First-principles data

Compound; Space group; System; Method; Remark; E_form [eV/atom]; measured
hexagonal K3Sb; -; -; PET-OMAD-S+D3(BJ) (machine-learned potential); -; -0.4; formation enthalpy -188 kJ/mol, or -0.487 eV/atom (hexagonal DO18, 298 K)
CuTiSn; P6_3mc, hexagonal; -; PBE; -; -0.2; -
BiTe; P6_3/mmc, hexagonal; B4-type starting model; PET-OMat-S (machine-learned potential); doubtful: it includes the strain energy of another functional's geometry; 0.1; BiTe (P-3m1): formation enthalpy -34 kJ/mol (298 K, EMF of concentration cells)
GaAlAsSb; P3m1; -; PBE; -; -0.2; -
SnCdSSe; R3m, rhombohedral; -; PBE; doubtful: it includes the strain energy of another functional's geometry; -0.4; -
Na3PO4; I-42m; -; r2SCAN; -; -2.3; Na3PO4 (P-421c): formation enthalpy -1920 kJ/mol (298 K)
TaNbC2; P-6; -; PBEsol; doubtful: it includes the strain energy of another functional's geometry; -0.1; -
K2LiBiCl6; P4/mmm, tetragonal; -; PBE; -; -1.6; -
GaScO3; R3m; -; MACE-MPA-0 (machine-learned potential); -; -2.6; -
CdGeTi2O6; R3, rhombohedral; -; PBEsol; doubtful: it includes the strain energy of another functional's geometry; -2.3; -
Mg3P2; Pn-3m, cubic; -; optB86b-vdW; doubtful: it includes the strain energy of another functional's geometry; -0.5; Mg3P2 (Ia-3): formation enthalpy -464.6 kJ/mol (298 K, relative to white phosphorus)
ordered NbSe1.5S0.5; -; atomically thin sheet; MS2; doubtful: it includes the strain energy of another functional's geometry; -1.0; -
ordered Sn0.4Ge0.6Te; C2/m, monoclinic; -; PET-OMat-S (machine-learned potential); -; -0.2; -
Sr2HfNbO6; P4/mmm, tetragonal; -; PBE; -; -3.2; -
SbGaAs2; Pm, monoclinic; -; r2SCAN; doubtful: it includes the strain energy of another functional's geometry; -0.1; -
TiOS; Cmmm, orthorhombic; -; MS2; doubtful: it includes the strain energy of another functional's geometry; -2.1; -